DFT results

Q: What does r2SCAN+rVV10 give for CaGe2 in P-3m1?
A: The shear modulus is 35 GPa and the Young's modulus is 87 GPa.

Task: estimate the r²SCAN result for Ba3Nb2O8 in C2/c (spin-restricted).
Answer: volume 17.5 Å³/atom
Experimentally, Ba3Nb2O8 (R-3m) has a volume of 17.29 Å³/atom (diffraction).

Q: What does r2SCAN+rVV10 give for Li2HfSe2S in Immm?
A: The net moment is 0.00 μB/atom.

Task: estimate the r2SCAN+rVV10 result for RbBiS2 (10-17) in R-3m.
Answer: surface energy 0.43 J/m2